Simulation summary

compound, symmetry, system, functional, remark, result, experiment
Mo-Au compound MoAu4, #12, "+2% equibiaxial strain in (010), other strain components zero", PBEsol, doubtful, strain energy per atom 14.26 meV atom⁻¹, -
scandium tungsten boride ScWB2, #38, -, r2SCAN, doubtful, mean Fermi velocity ⟨vF⟩ 5.078 10⁵ m/s, -
rubidium platinum arsenide Rb4PtAs2, #166, -, LDA, -, density of electronic states g(E) within roughly 0.2 eV on either side of the Fermi level 0.893 states/eV per atom; G_VRH 8.29 GPa; VRH Young's modulus 22.11 GPa; c11 34.18 GPa; c12 18.99 GPa; c13 12.53 GPa, -
Cu2CdGeS2Te2, #40, ε_biax = +0.8% in the (100) plane, MACE-MPA-0 (machine-learned potential), -, strain energy per atom 0.798 meV atom⁻¹; direction-averaged in-plane stress σip (positive for tension) 0.647 GPa, -
YLiO2, P63/mmc, -, PBEsol, -, one-third of the trace of the high-frequency dielectric tensor 3.474; onset of the high-absorption region (α ≥ 10/μm) 4.341 eV; power reflection coefficient at 589 nm 10.76 %; refractive index at 589 nm 1.976; imaginary part of the refractive index at 589 nm 0.000; refractive index at 193 nm 2.043, -
Pt-Al compound Pt7Al, #225, under 6 GPa pressure, r2SCAN, doubtful, density of electronic states g(E) within roughly 0.2 eV on either side of the Fermi level 0.992 states/eV per atom, -
andalusite (Al2SiO5), -, sheared by +3.6% between the [100] and [001] axes, optPBE-vdW, doubtful: the differences between the cells may be largely numerical noise or rounding, electron band mass 0.47 m_e, -
Fe6Co, R-3m, -, MEAM (force field), -, lowest ω_opt(Γ) (< 0 if imaginary) 138.0 cm^-1, -
LiHfPd2, Fm-3m, -, BLYP, -, density of electronic states g(E) within roughly 0.2 eV on either side of the Fermi level 0.620 states/eV per atom; mean Fermi velocity ⟨vF⟩ 5.609 10⁵ m/s; G_VRH 17.85 GPa; VRH Young's modulus 50.83 GPa; c11 133.1 GPa; c12 99.81 GPa, -
LaClAt2, #160, ε_biax = +3% in the (0001) plane, N12-SX, -, computed minimum vertical band gap 2.886 eV; mh* (harmonic average over directions) 0.520 m_e, -
scandium niobium fluoride ScNbF8, #38, -, HSE06, -, computed minimum vertical band gap 6.137 eV, -
C10H6F6N2O2, #2, -, HSE06+D3(BJ), doubtful, electron band mass 3.09 m_e, -
Ag2HgGeSOTe2, P1, -1% biaxial strain in the (001) plane, optPBE-vdW, -, computed Eg 0.00 eV, -
CuInSeS, Cc, -, PBEsol, doubtful: the gap is so narrow that the bands may be crossed or inverted, computed Eg 0.05 eV, "CuInSeS (alloy, I-42d): band gap = 1.2 eV"
Mn-Co-Al compound Mn3Co4Al, #65, "Cmmm configuration, 42% heteroatomic pairs", BEEF-vdW, -, total magnetic moment per atom 1.50 μB/atom, -
beryllium magnesium telluride BeMg4Te5, #82, -, PBEsol, -, mh* (harmonic average over directions) 0.377 m_e; G_VRH 14.81 GPa; VRH Young's modulus 39.59 GPa; c11 56.28 GPa; c12 29.96 GPa, -
Ti-Co compound TiCo7, #225, -, optB86b-vdW, doubtful, total magnetic moment per atom 1.09 μB/atom, -
Li2V2Se3S, P3m1, -, r2SCAN, -, G_VRH 51.93 GPa; VRH Young's modulus 125.7 GPa; c11 163.2 GPa; c12 43.35 GPa; c13 30.98 GPa, -
Mn-Rh-Ni-Ga compound MnRhNiGa, #47, -, r2SCAN, -, B0 177 GPa, -
Hf-Rh-Sn compound HfRhSn, #62, -, r²SCAN+rVV10, -, average volume per atom 18.9 Å³/atom, -
tantalum vanadium nitride TaV2N3, #155, -, PET-MAD-S 1.6 (machine-learned potential), -, formation energy per atom -1.38 eV atom⁻¹, -
CdHgZn2Te2Se2, #1, -, MACE-MPA-0 (machine-learned potential), -, B0 42 GPa, -
Mn-Ga-Al compound MnGa2Al6, #189, -, PBEsol, -, c44 33.52 GPa; Hill-averaged Poisson ratio 0.291; longitudinal sound speed in the polycrystalline material 6.015 km s⁻¹; transverse elastic wave velocity in the polycrystal 3.268 km s⁻¹; Debye temperature ΘD from the average sound velocity 434.2 K, -
Pd-Au-Sn compound PdAu3Sn6, #156, -, PBEsol, -, computed Eg 0.00 eV, -